crystal & symmetry & system & method & remark & result & lab value \\
\hline
(10-10) Pd$_3$AgCu$_2$ surface & #164 & 7.1 Å film & PBEsol & - & specific surface energy 1.80 J m⁻² & - \\
GaAs & #36 & - & PBEsol & - & average volume per atom 22.6 Å³/atom & GaAs (F-43m): volume = 22.59 Å³/atom (diffraction) \\
TiSn$_2$ & #70 & - & HSEsol & - & calculated band-gap energy 0.00 eV & - \\
ordered PtSe$_{1.5}$Te$_{0.5}$ & - & neutral tellurium on the selenium site (site 3 of 3) in a sheet, 24-atom cell, from the pure elements & HSE06+D3(BJ) & doubtful: it includes the strain energy of another functional's geometry & defect formation enthalpy ΔH$_f$ -0.02 eV & - \\
Zn$_2$PN$_3$ & #36 & - & PET-OMAD-S (machine-learned potential) & - & VRH shear modulus G 92.93 GPa; Young's modulus E in the Hill approximation 238.7 GPa; isotropic Poisson ratio (VRH) 0.284; polycrystalline longitudinal sound velocity 7.546 km/s; speed of sound (shear waves, polycrystal) 4.142 km/s; Debye temperature Θ$_D$ from the average sound velocity 629.6 K & - \\
TaTi$_3$Ru$_4$Ni$_4$Pt$_4$ & #71 & - & PBEsol & - & average volume per atom 13.4 Å³/atom & - \\
Pt4SSe5Te2 & P3m1 & As substituting for Se (site 1 of 5), 1 in 15 & r2SCAN+rVV10 & - & lattice constant a 3.805 Å; unit-cell parameter c 20.32 Å; average nearest-neighbor distance at the 3-coordinate dopant site 2.503 Å; lattice volume change on a per-atom basis -0.764 % & - \\
MgZrSb & I4/mmm & (001) surface, 7.4 Å film & r2SCAN & - & work function φ 3.44 eV & - \\
Ti$_2$V$_3$Ir & #166 & - & r2SCAN & - & K$_0$ 198 GPa & - \\
Na$_3$Mn$_2$SbO$_6$ & #12 & neutral missing antimony atom, 48-atom cell, from the pure elements & r2SCAN & doubtful: two programs disagree under PBEsol & defect formation enthalpy ΔH$_f$ 2.33 eV & - \\
Sc$_2$FeSiGe & #12 & - & r2SCAN & - & Debye temperature Θ$_D$ from the average sound velocity 515.5 K & - \\
SrMg2Pt & R3m & (11-20) surface, 6.9 Å film & PET-MAD-S 1.6 (machine-learned potential) & - & specific surface energy 0.75 J m⁻² & - \\
Nb$_9$Pd$_{25}$Au$_2$ & #5 & far pair & PBEsol & doubtful: the reference from which the result counts may be unsound & energy of the pair relative to the two isolated defects 0.065 eV & - \\
RuWO5 & Pmma & neutral O vacancy (next to 2 Ru and 1 W), 28-atom cell & r2SCAN & - & average outward breathing displacement of the defect's nearest neighbours -0.140 Å; largest atomic shift in the host crystal 0.386 Å & - \\
NbI$_5$ & #14 & selenium-on-iodine substitution (site 2 of 5), 1 in 20 & r2SCAN+D3(BJ) & - & ΔE$_{sub}$ 1.29 eV & - \\
Pt$_7$Ga$_2$Sn & #139 & - & PBEsol & - & N(E) within ~0.2 eV of E$_F$ 0.325 states/eV per atom; VRH shear modulus G 61.81 GPa; Young's modulus E in the Hill approximation 168.7 GPa; elastic constant C$_{11}$ 277.8 GPa; elastic constant C$_{12}$ 171.0 GPa; elastic constant C$_{13}$ 175.8 GPa & - \\
Cs₂AgNbSe₄ & Fddd & W on the Nb site (W_Nb), substituted fraction x = 1/4 & r2SCAN+D3(BJ)-ATM & doubtful: it includes the strain energy of another functional's geometry & ΔE$_{sub}$ 2.56 eV & - \\
GeSi$_4$C$_2$ & #8 & - & LDA & - & N(E) within ~0.4 eV of E$_F$ 0.180 states/eV per atom & - \\
HfNb$_2$Si$_2$ & - & slab cut parallel to the (100) plane, about 10 Å thick (on the ordered crystal's own axes) & mBEEF & - & N(E) within ~0.2 eV of E$_F$ 0.706 states/eV per atom & - \\
(010) SrCa$_3$Zn surface & #8 & 8.2 Å film & r2SCAN & - & N(E) within ~0.2 eV of E$_F$ 1.256 states/eV per atom & - \\
(100) V$_5$Si surface & #65 & 4.1 Å film & r2SCAN & - & work function φ 4.56 eV & - \\
(010) CaSn$_2$Te$_3$ surface & #71 & 9.4 Å film & PET-OMat-S (machine-learned potential) & - & specific surface energy 0.23 J m⁻² & - \\
MgIrRhAl & #216 & - & r2SCAN & - & lattice constant a 6.051 Å & - \\
(11-20) Ca$_2$MgO$_3$ surface & #164 & 9.7 Å film & r2SCAN+D3(BJ) & - & specific surface energy 1.86 J m⁻² & - \\